With HSE06, we obtain for trigonal NbTi3Zr2N6 (#156) an average DOS within approximately ±0.4 eV of the Fermi level of 0.323 states/eV per atom.

With HSE06, we obtain for monoclinic WTaZr3C5 (#8) an average DOS within approximately ±0.4 eV of the Fermi level of 0.206 states/eV per atom.

With SOGGA, we obtain for the point defect Ag_Rh in rhombohedral ZnNi2RhSc4 (#166) (1/4 substitution) an average DOS within approximately ±0.4 eV of the Fermi level of 0.706 states/eV per atom.

With HSE06, we obtain for Nb6Mo5Ge (C2/m) an average DOS within approximately ±0.4 eV of the Fermi level of 0.482 states/eV per atom.

Calculations on the neutral point defect Pd_Ga in tetragonal GaCuPd6 (#123) (32-atom supercell) with HISS yield an average DOS within approximately ±0.4 eV of the Fermi level of 0.626 states/eV per atom.

Calculations on the point defect Mn_Pd in B2 InPd (1/16 substitution) with MS-B86bl yield an average DOS within approximately ±0.4 eV of the Fermi level of 0.376 states/eV per atom, a spin polarization ratio near the Fermi energy of -11.68 % and a maximum site-projected spin moment of 3.807 μ_B.

With r2SCAN+SOC, we obtain for Au substituting for Pd (site 3 of 4) in Ti2Pd9Ge (P4/mmm) (1 in 36) an average DOS within approximately ±0.4 eV of the Fermi level of 0.370 states/eV per atom.

With HSE06, we obtain for Mg substituting for Hf in 1T-HfTe2 (P-3m1) (11.1% Mg) an average DOS within approximately ±0.4 eV of the Fermi level of 0.249 states/eV per atom.

With AM05, we obtain for tetragonal AlZn3 (#123) an average DOS within approximately ±0.4 eV of the Fermi level of 0.312 states/eV per atom.

Calculations on the neutral point defect Zr_In in tetragonal InAu3Zr4 (#123) (32-atom supercell) with PBEsol yield an average DOS within approximately ±0.4 eV of the Fermi level of 0.971 states/eV per atom.

Calculations on the neutral point defect V_Te in trigonal PtSeTe (#156) (27-atom supercell) with rev-vdW-DF2 yield an average DOS within approximately ±0.4 eV of the Fermi level of 0.434 states/eV per atom.

With r²SCAN, we obtain for orthorhombic Ni2Co2Ru3Fe (#42) an average DOS within approximately ±0.4 eV of the Fermi level of 1.051 states/eV per atom, a spin polarization ratio near the Fermi energy of -1.48 % and a maximum site-projected spin moment of 3.165 μ_B.

With r²SCAN, we obtain for Pb substituting for Sn in SrIrZnSn (R3m) (1 in 8) an average DOS within approximately ±0.4 eV of the Fermi level of 0.416 states/eV per atom.

Calculations on rhombohedral Hf2CS (#160) with HSE06 yield an average DOS within approximately ±0.4 eV of the Fermi level of 0.118 states/eV per atom, a G_VRH of 138.2 GPa, an E_VRH of 332.4 GPa, an elastic tensor component C11 of 354.9 GPa, an elastic tensor component C12 of 85.01 GPa and an elastic tensor component C13 of 108.8 GPa.

Calculations on perovskite CrCaO3 with optPBE-vdW (remark: not the ground state) yield an average DOS within approximately ±0.4 eV of the Fermi level of 0.528 states/eV per atom, a spin polarization ratio near the Fermi energy of 95.99 % and a maximum site-projected spin moment of 1.883 μ_B. Experiment gives it an ordered moment of 1.2 μB (perovskite, for Cr, quoted experimental value).

Calculations on orthorhombic PtHfSc (#62) with HISS yield an average DOS within approximately ±0.4 eV of the Fermi level of 0.379 states/eV per atom.